Compound & Space group & System & Theory & Remark & Result & measured \\
\hline
U$_{2}$Sb$_{2}$BiAs & P$\bar{4}$m2 & - & r2SCAN meta-GGA & doubtful: it includes the strain energy of another functional's geometry & excess enthalpy over a mechanical mixture of P4/nmm USbBi and P4/nmm USbAs -26.15 meV per atom & - \\
RbAuS$_{2}$ & P4/mbm & - & PET-MAD-S 1.6 (machine-learned potential) & - & bulk modulus B$_{0}$ 29 GPa & - \\
Ag$_{2}$SnGeSi$_{2}$P$_{6}$ & P1 & - & HSE06 hybrid DFT & - & formation energy from the elements -0.1 eV atom⁻¹ & - \\
VNi14Ge & P4/mmm & neutral Ge-on-Ni antisite (site 4 of 5), 32-atom cell & r2SCAN+rVV10 & doubtful & electronic density of states near the Fermi level (within about 0.4 eV) 0.936 states/eV per atom; degree of spin polarisation around E$_{F}$ -55.27 %; net magnetic moment of the simulation cell (spin only) 10.13 μ_B; largest local spin magnetic moment μ$_{spin}$ 0.897 μ_B & - \\
Ti$_{5}$Ge (010) surface & Cmmm & 6.4 Å film & r2SCAN+SOC & - & electron work function 4.5 eV & - \\
SrPdSn$_{3}$ & I4mm & Ca$_\text{Sr}$, 1 in 5 & r2SCAN meta-GGA & - & electronic density of states near the Fermi level (within about 0.4 eV) 0.301 states/eV per atom & - \\
TaV$_{3}$B$_{4}$ & Cm & - & PET-MAD-S 1.6 (machine-learned potential) & - & average volume per atom 10 Å3/atom & - \\
Nb$_{3}$W$_{2}$Mo & P4mm & - & DFT (PBEsol) & - & bulk modulus B$_{0}$ 241 GPa & - \\
YSc4Pd5 & P4/mmm & (101) surface, 6.5 Å film & MACE-MPA-0 (machine-learned potential) & - & surface energy per unit area 1.3 J/m² & - \\
CsKOs$_{2}$F$_{12}$ & R$\bar{3}$m & - & DFT (PBEsol) & - & formation energy from the elements -2.2 eV atom⁻¹ & - \\
Mg5Rh6Te & Cmmm & - & DFT (PBEsol) & - & Debye temperature from elastic constants 424.8 K & - \\
γ-GaSe & - & - & BEEF-vdW & - & calculated largest spacing between adjacent energy levels near the Fermi level 1.022 eV; calculated occupied-unoccupied gap 1.022 eV & band gap = 2.0 eV \\
MnAl (101) surface & P4/mmm & 10.7 Å film & DFT (PBEsol) & - & net magnetic moment μ 1.2 Bohr magnetons per atom & - \\
CoPdZn$_{6}$ & P4/mmm & - & TASK & - & electronic density of states near the Fermi level (within about 0.4 eV) 0.466 states/eV per atom & - \\
CdO & - & (110) film, about 11 Å thick & MS0 & - & calculated E$_{g}$ (direct) 1.108 eV & - \\
W$_{5}$Ag (010) surface & Cmmm & 13.9 Å film & HSE06 hybrid DFT & doubtful: it includes the strain energy of another functional's geometry & surface energy per unit area 4.6 J/m² & - \\
Ti$_{5}$Co$_{4}$Cu & P4/mmm & - & SevenNet-l3i5 (machine-learned potential) & - & average volume per atom 13 Å3/atom & - \\
Ca4Sb2S & I-42d & - & AM05 & - & calculated largest spacing between adjacent energy levels near the Fermi level 1.069 eV; calculated occupied-unoccupied gap 1.069 eV & - \\
VMoCu10 & C2/m & - & DFT (PBEsol) & - & average volume per atom 12 Å3/atom & - \\
Ag$_{2}$SiTe$_{3}$ (010) surface & Imm2 & 6.5 Å film & mBEEF & doubtful: it includes the strain energy of another functional's geometry & surface energy per unit area 0.2 J/m² & - \\
TaV$_{3}$Te$_{8}$ & P$\bar{6}$m2 & Sb$_\text{Te}$ (site 4 of 4), 1 in 24 & HSE06+D3(BJ) & doubtful & net magnetic moment of the simulation cell (spin only) 12.25 μ_B & - \\
RhZn$_{2}$Al$_{6}$ & P31m & Zn$_\text{Al}^{0}$ (13-fold site), 27-atom cell, from the pure elements & HSE06 hybrid DFT & doubtful: it includes the strain energy of another functional's geometry & energy of formation 0.2 eV & - \\
MgSc$_{3}$Ir$_{2}$ (110) surface & P4/mmm & 4.4 Å film & r2SCAN+SOC & doubtful: it includes the strain energy of another functional's geometry & surface energy per unit area 1.4 J/m² & - \\
K2NbRuO6 & Fm-3m & - & rev-vdW-DF2 & - & electronic density of states near the Fermi level (within about 0.4 eV) 0.497 states/eV per atom & - \\